Formula & Space group & System & Method & Remark & Result & measured \\
\hline
V12Co2GaSi & Fm-3 & - & r2SCAN & - & crystallographic density Dx 6.77 g/cm^3; formation energy ΔEcp relative to the most competing phases 25 meV/atom; cohesive energy of the solid 4.82 eV atom⁻¹; electronic density of states at the Fermi level N(EF) 0.99 per eV per atom & - \\
Ga2Al4O9 & P63cm & - & r2SCAN & - & K0 190 GPa & - \\
KBa5Ru2H12OF & P4/m & - & r2SCAN with the gap of HSE06, with independent particles & - & imaginary refractive index k of the film at 193 nm 1.19; index of refraction of the film at 193 nm 2.11 & - \\
ZnGe5P2 & P-4m2 & - & r2SCAN & - & volume 21.4 A^3/atom & - \\
TiWO4 (131) & Cmcm & - & r2SCAN+rVV10 & - & work function 4.63 eV & - \\
Se11S & C2 & - & r2SCAN+rVV10 & - & volume 26.7 A^3/atom & - \\
PrZn3P3 & P63/mmc & (10-11) surface & r2SCAN & may be polar & surface energy 0.83 J m⁻² & - \\
RbNbS2 & P6_3/mmc & - & r2SCAN+rVV10 & - & E_f -1.38 eV atom⁻¹ & - \\
LiBeSb (10-10) & P6_3mc & - & r2SCAN & - & surface energy 0.67 J m⁻² & - \\
Ga3AsP3H3 & Cmc21 & - & HSEsol & without LO-TO splitting & maximum zone-center phonon frequency (no LO-TO splitting) 2406 1/cm & - \\
ordered Ge0.5Si0.5P & R3m & - & TASK & - & computed VBM–CBM gap 1.15 eV & - \\
CaFe2As2 & P-3m1 & - & r2SCAN & - & crystallographic density Dx 5.12 g/cm^3; formation energy ΔEcp relative to the most competing phases 12 meV/atom; cohesive energy of the solid 4.01 eV atom⁻¹; electronic density of states at the Fermi level N(EF) 0.22 per eV per atom & - \\
Mg2InSbN4 & I-42m & - & HSE06 & - & computed VBM–CBM gap 2.14 eV & - \\
LuCuO3 & P-1 & - & r2SCAN+U+rVV10 with independent particles and r2SCAN+U+rVV10's gap & - & polarization anisotropy of the absorption onset 0.14 eV; independent-particle electronic dielectric constant 10.38 & - \\
RuB (105) & I4_1md & - & r2SCAN & - & surface energy 2.71 J m⁻² & - \\
Li2VO3 & C2/c & - & r2SCAN+U & - & site magnetic moment (max.) 0.78 μ_B; magnetic polarization J 0.00 T; ferromagnetic stabilization energy relative to the lowest competing magnetic order -6 meV per magnetic atom & - \\
Mg2SeS & Pna21 & - & HSE06 & - & computed Eg^dir 4.03 eV; computed fundamental gap including spin–orbit effects 3.96 eV & - \\
HfVO4 & Pca2_1 & - & r2SCAN+U & the magnetic order is undecided & magnetic moment 0.17 μB per atom & - \\
TlGaTe2 & I4/mcm & - & r2SCAN+rVV10 & - & K0 29 GPa & - \\
Cu3MgS8 & R-3 & - & r2SCAN, from the optical spectrum & - & intraband plasma frequency 3.23 eV & - \\
perovskite BaZrS3 & Pnma & - & r2SCAN+rVV10 & - & κ_lat along the a axis at room temperature from the phonon Boltzmann equation in r2SCAN 1.97 W/mK; lattice thermal cond. κ_latt ∥ b (T = 300 K, r2SCAN, Boltzmann eq.) 2.11 W/mK; lattice thermal conductivity along the c axis at room temperature (BTE, r2SCAN) 1.84 W/mK; MFP below which phonons contribute 50% of κ_lat at room temperature (r²SCAN, BTE) 6.8 nm; r2SCAN-BTE orientationally averaged lattice thermal conductivity at room temperature in the isotopically pure limit 1.99 W/mK; four-phonon scattering rate of heat-carrying phonons normalized to their total rate at room temperature (Boltzmann equation, r2SCAN functional) 9.0 % & thermal conductivity = 1.55 W/(m K) (295 K, time-domain thermoreflectance) \\
CsLuSnS4 & P-1 & - & HSEsol & without LO-TO splitting & maximum zone-center phonon frequency (no LO-TO splitting) 312 1/cm & - \\
LaAgHf2N4 (01-12) & P-3m1 & - & r2SCAN & - & ionization energy 3.43 eV & - \\
WRe2B & Cmcm & - & r2SCAN & - & shear modulus μ 193 GPa; elastic modulus 494 GPa & - \\